First-principles data

r2SCAN gives Ti2ZnN MAX phase an enthalpy of formation of -1.14 eV atom⁻¹.

PBE gives intermetallic LaZrPt (I4/mmm) an enthalpy of formation of -0.72 eV atom⁻¹.

r2SCAN predicts that intermetallic RuIr2Zn (I-4m2) has an enthalpy of formation of -0.02 eV atom⁻¹.

PBE predicts that intermetallic YRhPb (P-62m) has an enthalpy of formation of -0.65 eV atom⁻¹.

r2SCAN+rVV10 predicts that barium indium oxide (BaIn2O4) (Pnma) has an enthalpy of formation of -2.24 eV atom⁻¹.

r2SCAN predicts that yttrium platinum oxide (Y2PtO2) (P-3m1) has an enthalpy of formation of -2.82 eV atom⁻¹.

r2SCAN+rVV10 predicts that GdOCl (Pmmn) has an enthalpy of formation of -3.32 eV atom⁻¹. Measurements on GdOCl (tetragonal, P4/nmm) find a formation enthalpy of -983.7 kJ/mol (298 K).

HSE06+D3 predicts that thallium mercury chloride (Tl2Hg3Cl12) (P2/m) has an enthalpy of formation of -0.79 eV atom⁻¹.

r2SCAN+D4 gives BOF (Iba2) an enthalpy of formation of -2.77 eV atom⁻¹. As measured, B3O3F3 (phase not stated) has a formation enthalpy of -2454 kJ/mol, or -2.826 eV/atom (298.15 K, solution calorimetry).

r2SCAN predicts that intermetallic GdPd (Cmcm) has an enthalpy of formation of -0.85 eV atom⁻¹. In the lab, it shows a formation enthalpy of -165 kJ/mol (298 K, high temperature calorimetry).

r2SCAN+rVV10 gives SrLaAsSe (P4/mmm) an enthalpy of formation of -2.06 eV atom⁻¹.

r2SCAN predicts that intermetallic BaSrPtBi (F-43m) has an enthalpy of formation of -0.73 eV atom⁻¹.

r2SCAN predicts that SmOCl (P4/nmm) has an enthalpy of formation of -3.42 eV atom⁻¹. Experimentally, it has a formation enthalpy of -1000.4 kJ/mol (tetragonal, 298 K).

PBE predicts that sodium lithium yttrium hydride (NaLi2YH6) (Fm-3m) has an enthalpy of formation of -0.35 eV atom⁻¹.

r2SCAN+rVV10 gives terbium scandium chloride (TbScCl6) (R-3) an enthalpy of formation of -2.57 eV atom⁻¹.

r2SCAN+rVV10 predicts that calcium copper cadmium phosphide (Ca2CuCd2P3) (P63/mmc) has an enthalpy of formation of -0.80 eV atom⁻¹.

LDA predicts that intermetallic Ti6Sn5 (P63/mmc) has an enthalpy of formation of -0.45 eV atom⁻¹.

r2SCAN+rVV10 predicts that B2 TiRu (Pm-3m) has an enthalpy of formation of -0.84 eV atom⁻¹. Measurements on TiRu (Pm-3m) find a formation enthalpy of -154 kJ/mol, or -0.7981 eV/atom (calorimetry).

r2SCAN predicts that USiS (P4/nmm) has an enthalpy of formation of -1.16 eV atom⁻¹.

r2SCAN predicts that Ca2SiO4 (P21/c) has an enthalpy of formation of -3.31 eV atom⁻¹. In experiments on Ca2SiO4 (β, P21/c), the formation enthalpy is -538 kcal/mol (single crystal, 298 K).

r2SCAN gives Sr2AuO2I (R-3m) an enthalpy of formation of -2.09 eV atom⁻¹.

r2SCAN gives α-AlO(OH) an enthalpy of formation of -2.50 eV atom⁻¹. In the lab, it shows a formation enthalpy of -1998.9 kJ/mol for Al2O3(H2O) (diaspore, 298 K).

r2SCAN predicts that AcOCl (P4/nmm) has an enthalpy of formation of -3.52 eV atom⁻¹.

vdW-DF3-opt2 predicts that barium iridium iodide (Ba2IrI2) (R-3m) has an enthalpy of formation of -0.69 eV atom⁻¹.

r2SCAN predicts that calcium aluminum selenide (CaAl2Se4) (Cccm) has an enthalpy of formation of -1.40 eV atom⁻¹.

r2SCAN+rVV10 gives RbTa2AsS2 (P63/mmc) an enthalpy of formation of -1.08 eV atom⁻¹.

r2SCAN gives intermetallic MgPtAl (P4/nmm) an enthalpy of formation of -0.85 eV atom⁻¹.

PBE predicts that intermetallic AcPd2In3 (Cmcm) has an enthalpy of formation of -0.56 eV atom⁻¹.

r2SCAN predicts that β-PdH has an enthalpy of formation of -0.06 eV atom⁻¹.

HSE06+D3 predicts that copper beryllium gallium telluride (CuBe2GaTe4) (I-4) has an enthalpy of formation of -0.39 eV atom⁻¹.

r2SCAN predicts that ZrP2 (Pnma) has an enthalpy of formation of -1.08 eV atom⁻¹.

PBE gives yttrium rhenium silicide (YRe4Si2) (Cmmm) an enthalpy of formation of -0.44 eV atom⁻¹.